Calculated properties

BiCuO₈W₂ (space group P1), (001) plane strained biaxially by -1% by DFT-HSE06 => calculated lowest direct band-gap energy E_dir 2.329 eV [experiment: unstrained BiCuO8W2 (P1): smallest direct gap = 1.91 eV (powder, UV-visible absorption)]
Cl₆GeSbTl (space group P312) by PET-OMat-S (machine-learned potential) => polycrystalline shear modulus in the Voigt-Reuss-Hill approximation 4.56 GPa, Hill-averaged Young's modulus 12.38 GPa, elastic stiffness coefficient c11 25.88 GPa, elastic stiffness coefficient c12 17.27 GPa, elastic stiffness coefficient c13 10.00 GPa, elastic stiffness coefficient c33 14.21 GPa
BaSrTa4O12 (space group P2/m) by SOGGA => mean atomic volume 13 Å³ per atom
BiCdGaTe (space group R3m) by DFT (LDA) => mean atomic volume 32 Å³ per atom